Calculated properties

Q: What does DFT (r2SCAN) give for MnLaSiF [P4/mmm]?
A: The mean atomic volume is 18.1 A^3/atom.

Q: What does DFT (r2SCAN) give for CsCl-type IrLu?
A: The elastic shear modulus is 51 GPa and the Young's modulus of elasticity is 139 GPa.

Q: What does DFT (r2SCAN) give for Mn₂La₂O₃Se₂ [I4/mmm]?
A: The in-plane strain for the best match to the Fe(001) substrate without symmetry breaking is 1.4 %, the area of the smallest cell lattice-matched to iron (001) to within 2% is 16 Å², the epitaxial strain on Fe(001) (best simple symmetry-preserving lattice match) is 1.4 % and the strain ε at the optimal simple lattice match with Fe(001) is 1.4 %.

Q: What does DFT (r2SCAN) give for HfLi₂O₃ [C2/c]?
A: The magnetic moment is 0.00 μB/atom.

Task: estimate the r2SCAN+rVV10 result for MnThGeO [P4/nmm].
Answer: epitaxial strain on Fe(001) (best simple symmetry-preserving lattice match) 0.6 %

Task: estimate the DFT (r2SCAN) result for rhombohedral LaFeO3 [R-3c].
Answer: mean atomic volume 12.1 A^3/atom
When LaFeO3 (Pnma) is measured, the volume is 12.11 Å³/atom (diffraction).

Q: What does DFT (r2SCAN) give for Cr₉Nd₂O₁₀ [P4̄2m]?
A: The formation energy is -2.05 eV per atom.

Task: estimate the r2SCAN+rVV10 result for MnSbO [P4/nmm].
Answer: calculated Eg 0.00 eV